Calculated properties

compound	space group	case	method	remark	highest optical phonon frequency at Γ [cm-1]	experiment
tausonite (SrTiO₃)	-	-	vdW-DF-cx	without LO-TO splitting	545	highest zone-centre phonon = 546 cm⁻¹ (cubic perovskite, earlier experimental reports)
ordered Hf₀.₂₅Zr₀.₇₅N	C2/m, monoclinic	-	PET-OMat-S (machine-learned potential)	without LO-TO splitting	503	-
NiFePBr	-	free-standing 2D crystal, uniaxial strain ε_yy = +1.6%, y in-plane and ⊥ shortest lattice vector	PBEsol	without LO-TO splitting	430	-
GeSi2	Imm2	-	r2SCAN	without LO-TO splitting	486	-
ordered Al₀.₇₅In₀.₂₅Sb₀.₅As₀.₅	Pmm2, orthorhombic	-	PBE+D3	without LO-TO splitting	348	-
Ca₂In₂O₅	C2/c, monoclinic	-	PBEsol	without LO-TO splitting	741	-
In4AlP2Sb3	R3m	-	PET-OMAD-S+D3(BJ) (machine-learned potential)	without LO-TO splitting	342	-
beta-brass (CuZn)	-	-	r2SCAN	without LO-TO splitting	206	-